Computed values

r2SCAN+rVV10 gives CuDyBaTe$_3$ (Cmcm) (remark: 4f moments left out) a net magnetic moment μ of 0.00 Bohr magnetons per atom. DFT-r2SCAN gives GaSmSb$_2$(131) surface (C222$_1$) a surface energy σ of 0.68 J/m^2. DFT-HSE06 gives ZnMg$_2$O$_3$ (P$\bar{3}$m1) a computed electronic band gap of 5.03 eV. r2SCAN+U gives Cu5VO6(AsO4) (P21/c) (remark: the magnetic order is undecided) a highest magnetic moment on any atom of 0.71 μ_B, a saturation magnetization of 0.06 T and an energy of the lowest non-ferromagnetic order relative to the ferromagnetic state of -8 meV per magnetic atom. DFT-r2SCAN predicts that Rh$_3$Ca$_2$P (R$\bar{3}$m) has a theoretical density of 6.96 g/cm^3, an E$_{compound}$ − E$_{competing}$ phases of 14 meV/atom, a cohesive energy of 4.76 eV atom⁻¹ and a N(E$_F$) of 0.48 per eV per atom. r2SCAN+rVV10 predicts that AgPSe (Pnma) has an incompressibility of 56 GPa. HSEsol gives La2ZnO4 (Cmce) a formation enthalpy of -2.96 eV atom⁻¹. Measurements on F6K2Ti (P-3m1) find a volume of 14.63 Å³/atom (diffraction). DFT-HSE06 gives F6K2Ti (P-3m1, trigonal) an average volume per atom of 15.1 Å³/atom.